Computed values

GAM run on MgLaNi2Si2 (P-3m1) finished: formation enthalpy = -0.50 eV/atom
HSEsol run on tetragonal platinum(II) sulfide, at 6 GPa finished: calculated lowest direct band-gap energy E_dir = 1.762 eV [experimental value: PtS (P42/mmc) at ambient pressure: optical gap = 0.8 eV (298 K)]
r²SCAN run on tetragonal tricopper antimonide (I4/mmm, no. 139) finished: D_calc = 8.964 g cm⁻³, average distance from each atom to its closest neighbor = 2.731 Å, lattice constant a = 3.863 Å, c = 7.757 Å, average Cu-site bond length (12 nearest neighbors) = 2.735 Å
N12 run on orthorhombic Cs₄Ag₂TaNbSe₈ (F222, no. 22) finished: average volume per atom = 36.0 Å^3/atom
HSE06 run on trigonal Lu₃TeS₂ (P3̄m1, no. 164) finished: average volume per atom = 21.9 Å^3/atom
MACE-MPA-0+D3(BJ) (machine-learned potential) run on rhombohedral Mg₂AlGa₃O₈ (R3̄m, no. 166) finished: average volume per atom = 10.3 Å^3/atom
PBEsol run on trigonal Pb₂CdSe₂Te (P3̄m1, no. 164) finished: calculated lowest direct band-gap energy E_dir = 0.735 eV
MACE-MPA-0 (machine-learned potential) run on orthorhombic Ru₂ZrN (Cmmm, no. 65) finished: formation enthalpy = -0.29 eV/atom
PBEsol run on SnAs (P63/mmc) finished: average volume per atom = 23.8 Å^3/atom
PBEsol run on rhombohedral NiPd (R3̄m, no. 166) finished: net spin moment = 0.51 μB/atom
PBEsol run on triclinic MgInAlSeS₃ (P1, no. 1) finished: Hill shear modulus = 16.81 GPa, E_Hill = 43.35 GPa, largest normal-mode wavenumber at the simulation cell's Brillouin-zone center = 441.0 cm^-1, enthalpy of mixing ΔH_mix from the I4̄ end members MgInAlSe₄ and MgInAlS₄ = 1.902 meV/atom, Poisson's ratio ν_H in the Hill approximation = 0.290, longitudinal sound speed in the polycrystalline material = 4.129 km/s
LC-ωPBE run on MgO (Fm-3m), +1.5% uniaxial strain along [111], other dimensions held finished: calculated lowest direct band-gap energy E_dir = 12.10 eV, E(ε) − E(0) = 2.316 meV/atom, stress along the uniaxial loading direction (positive for tension) = 5.697 GPa [experimental value: unstrained MgO (Fm-3m): band gap = 7.8 eV]
HSE06 run on TaHf2Mo3Al2 (C2) finished: formation enthalpy = -0.14 eV/atom
PBEsol run on hexagonal iron germanide, -1.2% uniaxial strain along [1-100] (remark: without LO-TO splitting) finished: highest-frequency Γ mode without LO–TO splitting = 351 cm^-1 [experimental value: unstrained FeGe (cubic B20, P213): highest zone-centre phonon = 290 cm⁻¹ (single crystal, far-infrared reflectivity)]
PBEsol run on Zn2SnSiP4 (I-4) finished: C13 = 61.45 GPa, C33 = 123.1 GPa, C44 = 60.50 GPa, Poisson's ratio ν_H in the Hill approximation = 0.261, longitudinal sound speed in the polycrystalline material = 5.933 km/s, transverse elastic wave velocity in the polycrystal = 3.373 km/s
r²SCAN run on monoclinic Zn₂HgSeTe₂ (Cm, no. 8) (remark: without LO-TO splitting) finished: highest-frequency Γ mode without LO–TO splitting = 205 cm^-1